DFT results

formula, space group, case, theory, remark, result, measured
orthorhombic Pb1 S3 Zr1, No. 62, -3.6% biaxial strain in the (010) plane, PBE, -, volume 24 Å³/atom, unstrained Pb1 S3 Zr1 (Pnma): volume = 23.63 Å³/atom (diffraction)
WSSe, R3m, -, HSE06@PBE, -, computed Eg^dir 2.365 eV, "WSSe (alloy, P63/mmc): optical gap = 1.77 eV (1 layer, micro-photoluminescence peak)"
monoclinic Au1 Bi2 Ni1 Sn6, No. 5, -1.5% biaxial strain in the (010) plane, PBEsol, -, volume 24 Å³/atom, -
Ge3C2, Imm2, -, LDA, -, formation energy 0.7 eV per atom, -
Cs2Pb2Cl3Br3, Cm, -, HSE06, -, computed Eg^dir 2.252 eV, "CsPbBr1.5Cl1.5 (alloy, Pnma): band gap = 2.72 eV"
perovskite KNiF₃, -, +0.75% biaxial strain in the (001) plane, r²SCAN, not the ground state, total magnetic moment per atom 0.4 Bohr magnetons per atom, -
Cu1 O1, -, "two-dimensional crystal, on the lattice of SnO", revPBE, -, computed energy gap 0.0 eV, -
CrPtTe4, P2/m, at 4 GPa, rev-vdW-DF2, -, longest Cr–neighbour distance in the first coordination sphere 2.674 Å; volume strain εV -6.309 %, -
orthorhombic As1 In1 P1 Sb1, No. 25, on the lattice of InGaPAs, PBEsol, -, minimum optical phonon frequency ω_min at the Γ point (imaginary modes negative) -74.27 cm-1, -
cubic O3 W1, No. 221, -1.6% uniaxial strain along [001], WC, -, E_strained − E_unstrained 8.014 meV per atom; uniaxial normal stress (compression negative) -11.87 GPa, -
NbCoPtSi3, Pmc21, -, PBE, -, total magnetic moment per atom 0.0 Bohr magnetons per atom, -
rhombohedral Cd3 Li1 O12 V4, No. 148, -, PBE+U, -, volume 11 Å³/atom, -
tetragonal ordered Ga₀.₅Al₀.₅P, No. 115, -, optB88-vdW, -, volume 21 Å³/atom, -
monoclinic Ga1 N2 Y1, No. 8, -, PBE0@PBE, -, computed energy gap 3.3 eV, -
C15 NbCr₂, No. 227, +1% biaxial strain in the (001) plane, PBE, -, N(E) within ~0.2 eV of EF 1.112 states/eV per atom; E_strained − E_unstrained 1.713 meV per atom; average of the two in-plane principal stresses (tension taken as positive) 2.293 GPa, -
orthorhombic Fe1 Ge2 La1 Pd1, No. 22, -0.8% biaxial strain in the (001) plane, r²SCAN, -, N(E) within ~0.4 eV of EF 0.562 states/eV per atom; maximum local spin moment 2.785 μB, -
cubic Pd, No. 225, -, PBE, -, elastic constant C44 63.40 GPa; νH 0.383; polycrystalline longitudinal sound velocity 4.430 km s⁻¹; isotropic aggregate VS 1.928 km s⁻¹; Debye temperature from elastic wave velocities 261.1 K, "C44 = 72 GPa (cubic, single crystal, 298 K, adiabatic), Poisson's ratio = 0.39 (fcc), longitudinal speed of sound = 4540 m/s, or 4.54 km/s (fcc, 293 K), transverse speed of sound = 1900 m/s, or 1.9 km/s (fcc), Debye temperature = 273 K"
tetragonal B1 Cu2 Ga1 Se4, No. 82, -, PET-OMAD-S (machine-learned potential), -, volume 19 Å³/atom, -
orthorhombic Au1 Sn2 Zn2, No. 37, -0.75% uniaxial strain along [010], PBE, -, volume 22 Å³/atom, -
rhombohedral ordered Sn₀.₂Si₀.₈C, No. 160, "+4.5% biaxial strain in the (0001) plane, other dimensions held", GFN1-xTB (tight binding), -, E_strained − E_unstrained 68.78 meV per atom; average of the two in-plane principal stresses (tension taken as positive) 18.90 GPa, -
rutile TiO₂, No. 136, +3% biaxial strain in the (100) plane, optB86b-vdW, -, volume 11 Å³/atom, unstrained TiO2 (P42/mnm): volume = 10.40 Å³/atom (diffraction)
tetragonal Hf1 O6 Sn1 Sr2, No. 87, -, LDA, -, conduction-band effective mass 0.39 m_0, -
rhombohedral C2 Ti1 V1, No. 166, -, PET-OMat-S (machine-learned potential), -, volume 10 Å³/atom, -
cubic Co1 Fe2 Ni1, No. 225, -, rVV10, doubtful: it includes the strain energy of another functional's geometry, formation energy 0.1 eV per atom, -